Formula; Symmetry; Case; Method; Remark; Result; experimental value
graphite (C); P63/mmc, #194; 2D slab, number of layers: 4; rev-vdW-DF2; doubtful; work function 4.49 eV; C (P63/mmc): work function = 4.8 eV (film, 7 layers, Kelvin probe force microscopy in ultra-high vacuum)
Rb2PdC2; P-3m1, #164; (11-20) facet, film 8.0 angstroms in thickness; GGA-PBE; -; ionization potential 2.35 eV; -
GeSiCSn; P-4m2, #115; neutral point defect V_Si, calculated in a cell of 32 atoms; GGA-PBE; doubtful; electronic density of states near the Fermi level (within about 0.4 eV) 0.203 states/eV per atom; -
NiCuSi; F-43m, #216; point defect Ag_Cu, on 1 of 8 sublattice sites; GGA-PBEsol; -; substitution energy 0.74 eV; -